Computed values

Compound  Symmetry  Case  experimental value  Functional  Remark  Result
SrPbCuO3  Imm2  at 2.5 GPa  -  PBE+D3  -  atomic volume 15 Å³/atom
2H-MoS2  P6_3/mmc  P = 1 GPa  -  GFN1-xTB (tight binding)  doubtful: it relaxed to a cell whose proportions differ from the given one's by over 8%  calculated minimum direct band gap 1.379 eV
rock salt InN  -  -0.75% equibiaxial strain in (001)  InN (F-43m): highest zone-centre phonon 457 cm⁻¹ (film, Raman scattering)  GFN1-xTB (tight binding)  without LO-TO splitting  ω_max(Γ) 271 1/cm
orthorhombic Cu5Mg3  C222  ε = +2% along [001], all other strain components zero  -  PET-MAD-S 1.6 (machine-learned potential)  -  elastic strain energy 2.655 meV/atom; uniaxial stress σ (positive in tension) 2.985 GPa